Simulation summary

formula  space group  system  theory  result  lab value
B1 tantalum carbide  -  +0.8% biaxial strain in the (110) plane  optB86b-vdW  density of electronic states g(E) within roughly 0.2 eV on either side of the Fermi level 0.321 states/eV per atom; mean carrier speed at the Fermi energy 9.323 10⁵ m/s; direction-averaged ω_p 8.115 eV; product of resistivity and electron mean free path, averaged over directions 7.100 10⁻¹⁶ Ω m²  unstrained TaC (Fm-3m): plasma energy = 7.9 eV (fit to optical phase data)
InNi₆Ta  P4/mmm  -  DFT (LDA)  density of electronic states g(E) within roughly 0.2 eV on either side of the Fermi level 0.177 states/eV per atom  -
AlGaNiRu  Pmmm  -  DFT-HSE06  density of electronic states g(E) within roughly 0.2 eV on either side of the Fermi level 0.161 states/eV per atom; mean carrier speed at the Fermi energy 8.254 10⁵ m/s; arithmetic mean of the Voigt and Reuss shear moduli 114.7 GPa; isotropic Young's modulus in the Voigt–Reuss–Hill (VRH) scheme 289.9 GPa; Poisson's ratio (Hill) 0.264; isotropic aggregate V_P 6.496 km/s  -
SnAg₄Au  C2/m  -  AM05  density of electronic states g(E) within roughly 0.2 eV on either side of the Fermi level 0.266 states/eV per atom  -
L12 CdPt₃  -  +1.6% biaxial strain in the (001) plane, other dimensions held  GAM  density of electronic states g(E) within roughly 0.2 eV on either side of the Fermi level 1.082 states/eV per atom; mean carrier speed at the Fermi energy 3.586 10⁵ m/s; elastic strain energy 7.843 meV per atom; mean in-plane stress σ_∥ (positive = tensile) 4.749 GPa  -
AlVTiN  P6̄m2  -  MS-B86bl  density of electronic states g(E) within roughly 0.2 eV on either side of the Fermi level 0.640 states/eV per atom  -
Zn₂AgPd  Fm3̄m  -  N12  density of electronic states g(E) within roughly 0.2 eV on either side of the Fermi level 0.310 states/eV per atom; mean carrier speed at the Fermi energy 11.48 10⁵ m/s; arithmetic mean of the Voigt and Reuss shear moduli 27.20 GPa; isotropic Young's modulus in the Voigt–Reuss–Hill (VRH) scheme 76.03 GPa; elastic constant C11 130.7 GPa; elastic constant C12 120.5 GPa  -
Ti₃NbC₂Si₂  Pmm2  -  HISS  density of electronic states g(E) within roughly 0.2 eV on either side of the Fermi level 0.320 states/eV per atom  -